DFT results

Formula & Symmetry & Case & Method & Atomic volume [A^3/atom] & experimental value \\
\hline
AuCa$_{2}$N & Fm-3m & P = 7.5 GPa & MACE-MPA-0 (machine-learned potential) & 18.2 & AuCa2N (Cmcm) at ambient pressure: volume = 19.89 Å³/atom (diffraction) \\
WO$_{3}$ & P4/nmm & ε$_{biax}$ = -1% in the (001) plane & DFT (LDA) & 13.5 & unstrained WO3 (P4/nmm): volume = 13.83 Å³/atom (diffraction) \\
Al$_{2}$Ga$_{2}$InP$_{5}$ & R3m & - & DFT (r2SCAN) & 21.4 & - \\
CoCu3 & P4/mmm & - & DFT (LDA) & 10.7 & - \\
TaYO$_{4}$ & P-4m2 & - & PBE+U & 11.7 & TaYO4 (P2/c): volume = 12.21 Å³/atom (diffraction) \\
Sn$_{2}$Si$_{3}$C$_{2}$Ge$_{3}$ & R3m & ε$_{biax}$ = +2.4% in the (0001) plane & SevenNet-l3i5 (machine-learned potential) & 19.6 & - \\
PbSnSi & P3m1 & - & DFT (PBEsol) & 26.5 & - \\
HfGeSi$_{2}$O$_{8}$ & P3m1 & - & DFT (r2SCAN) & 20.5 & - \\